DFT results

RbLiTiF6 (space group P312, No. 149) by PBEsol => bulk modulus B 28 GPa
tantalum (space group Fd-3m, No. 227) by PBEsol => bulk modulus B 209 GPa; vs observed: Ta (Im-3m): bulk modulus 200 GPa
Na2TiN2 (space group P-3m1, No. 164), using the Cu2TiN2 cell parameters by HSE06 (remark: doubtful: the result may have an error that comes from the set-up or the analysis) => bulk modulus B 129 GPa
Sc5Ag4Al (space group P4/mmm, No. 123) by r2SCAN => bulk modulus B 87 GPa